DFT (PBE) run on tetragonal Nb2RuCo (space group No. 123) finished: magnetic moment = 0.0 μB/atom
DFT (PBE) run on cubic Fe3Sn (space group No. 225), ferromagnetically ordered finished: magnetic moment = 1.6 μB/atom [experiment: Fe3Sn (P63/mmc): net moment 1.7 μB/atom (at 2 K, by SQUID magnetometry, on a single crystal)]
DFT (PBEsol) run on Cu2CoSnSe4 (space group Fmm2), +3% uniaxial strain along [001] finished: magnetic moment = 0.0 μB/atom
DFT (PBEsol) run on rhombohedral Co2Ni2Cu (space group No. 160) finished: magnetic moment = 0.8 μB/atom
HSE06 hybrid DFT run on rhombohedral TiAlO3 (space group No. 161) finished: magnetic moment = 0.2 μB/atom
DFT (PBEsol) run on hcp Co (space group No. 194) finished: magnetic moment = 1.6 μB/atom [experiment: saturation moment per atom 1.7 μB (hcp)]
PBE+U run on Zn2CrAs2O9 (space group P1) finished: magnetic moment = 0.1 μB/atom
WC run on IrCo (space group R-3m), -2.4% biaxial strain in the (0001) plane finished: magnetic moment = 0.0 μB/atom